DFT results

Formula; Symmetry; Case; experiment; Functional; Remark; Result
VOF; P4_12_12; -; -; r2SCAN+rVV10; -; computed minimum direct band gap 0.51 eV
AgInSeS; I2_12_12_1; -; -; HSE06; -; computed band gap E_g 1.2 eV
half-Heusler TiPtGe; F-43m; -; -; PBE; -; computed minimum direct band gap 1.73 eV
NaFeN; P4/nmm; -; -; r2SCAN+rVV10; -; total magnetic moment per atom 0.0 μ_B/atom
MgHgS2; I-42d; -; -; r²SCAN; -; atomic volume 24 A^3/atom
KBiF6; Fm-3m; -; -; PBE; -; enthalpy of formation -2.2 eV atom⁻¹
Ag3LuTe3; R-3c; -; -; r2SCAN+rVV10; -; atomic volume 27 A^3/atom
TiTaRu2; Fm-3m; -; -; PBE; -; total magnetic moment per atom 0.0 μ_B/atom
Li2EuYbH6; P4/mmm; -; -; r²SCAN; -; atomic volume 10 A^3/atom
Mn2F5; Imma; -; Mn2F5 (phase not stated): Curie-Weiss temperature -45 K (magnetic susceptibility); r2SCAN+U fit to orders; -; θ_CW (fit to energies of magnetic configurations) 444 K
AgF2; Pbca; -; ordered moment 0.7 μB (for Ag); PBE; -; "largest local moment 0.33 μ_B; μ_0M_s 0.00 T; energy advantage of parallel spin alignment over the best alternative arrangement -20 meV per magnetic atom"
Y3Th2P4; P-3m1; -; -; r2SCAN+rVV10; -; atomic volume 25 A^3/atom
YbMgNiH4; P2_13; -; -; r²SCAN; -; total magnetic moment per atom 0.0 μ_B/atom
Li5PO; Pnma; -; -; r2SCAN+rVV10; -; atomic volume 11 A^3/atom
EuBe2N2; I4/mcm; -; -; r²SCAN; -; computed band gap E_g 0.0 eV
Cr3O8; P-1; element: Li; -; r²SCAN; -; "average binding energy of interstitial Li 4.75 eV atom⁻¹; average lithium insertion voltage 4.75 V; volume increase of the Li-filled structure relative to the unfilled host -7.2 %; energy of the Li-filled structure relative to competing phases -23 meV/atom; average Li insertion potential 4.75 V"
RbAu3Te2; P-3m1; -; -; r2SCAN+rVV10; -; total magnetic moment per atom 0.0 μ_B/atom
FeO; R-3m; -; FeO (rock salt, Fm-3m): highest zone-centre phonon 320 cm⁻¹ (inelastic neutron scattering); a learned potential, harmonic, on a structure that the potential relaxed and DFT didn't; -; "lowest Γ-point optical phonon frequency from a machine-learned potential (negative if imaginary) 131 cm⁻¹; highest zone-centre mode wavenumber from an ML force field neglecting LO/TO splitting 645 cm⁻¹; lowest cell-doubling zone-boundary phonon frequency (MLIP, imaginary modes shown as negative) 48 cm⁻¹; wavenumber of the largest imaginary mode from a machine-learned force field (written as negative, 0 if absent) 0 cm⁻¹; MLIP maximum phonon frequency 660 cm⁻¹; mean phonon frequency ⟨ω⟩ (MLIP) 301 cm⁻¹"
Fe2AlTe4; Fd-3m; -; -; r²SCAN; -; total magnetic moment per atom 1.0 μ_B/atom
ScNiAl4Si2; R-3m; -; -; r²SCAN; -; enthalpy of formation -0.4 eV atom⁻¹
As2S3; P31m; -; As2S3 (P21/c): formation enthalpy -92 kJ/mol (with the value derived for the crystal, at 298 K, by fluorine combustion calorimetry); vdW-DF-cx; -; enthalpy of formation -0.1 eV atom⁻¹
Zr3TiO8; I-42m; -; -; r²SCAN; -; atomic volume 11 A^3/atom
MnTaO3F; Cc; -; -; r2SCAN+U; -; "ρ_calc 6.87 g cm⁻³; ΔE vs. competing phases 26 meV/atom"
TmCo2ScO6; Pmc2_1; -; -; PBE; 4f moments left out; total magnetic moment per atom 0.0 μ_B/atom
YNi3CuAl; P2/m; -; -; r²SCAN; -; total magnetic moment per atom 0.0 μ_B/atom
Y3Sc2Al5B20; C2/m; -; -; r²SCAN; -; K_0 186 GPa
RbGaH2; Cmcm; -; -; r²SCAN; -; total magnetic moment per atom 0.0 μ_B/atom
SiS2OF6; P1; -; -; r2SCAN+D4; -; enthalpy of formation -2.2 eV atom⁻¹
2H-LiTaS2; -; -; -; r²SCAN; -; "ρ_calc 6.65 g cm⁻³; ΔE vs. competing phases 40 meV/atom; crystal binding energy relative to isolated atoms 5.27 eV atom⁻¹"
Ba2CuO4; I4/mmm; -; -; r2SCAN+rVV10; -; atomic volume 15 A^3/atom
SrSn; Cmcm; (010) surface; -; PBE; -; E_surf 0.3 J/m²
TlFe2S2; Cmmm; -; -; r2SCAN+rVV10; -; enthalpy of formation -0.5 eV atom⁻¹